Simulation summary

chalcopyrite CdSiAs₂ by r²SCAN => formation energy from the elements -0.20 eV atom⁻¹; vs experiment: formation enthalpy = -74.5 kJ/mol
GdHfF7 in P21 by r²SCAN => bulk modulus B 53 GPa
YCoGa₂ in Cmcm by r²SCAN => average volume per atom 17.2 Å³/atom
Mn3V2O8 in R-3m by r²SCAN+U => largest local moment 4.17 μB, saturation magnetization 0.38 T, energetic preference for ferromagnetism over the lowest-lying alternative ordering -20 meV per magnetic atom; vs experiment: Mn3V2O8 (Cmce): ordered moment = 3.9 μB (for Mn, 3.04 K, neutron powder diffraction)